According to PBE, cubic PbTiO<sub>3</sub> has a volume of 12.4 Å³/atom. In experiments on PbTiO3 (P4mm), the volume is 12.66 Å³/atom (90 K, diffraction). According to PBEsol, ordered W<sub>0.75</sub>Mo<sub>0.25</sub>Si<sub>2</sub> in C2/m, monoclinic (at 8 gigapascals) has a volume of 13.0 Å³/atom. At the PBE level, NaLiTe2 in P63/mmc (at 1.5 GPa) shows a volume of 28.0 Å³/atom. At the PET-MAD-S 1.6 (machine-learned potential) level, ordered Hf<sub>0.75</sub>Zr<sub>0.25</sub>O<sub>2</sub> in I-42m, tetragonal (uniaxial [001] strain of +1%) shows a volume of 11.2 Å³/atom.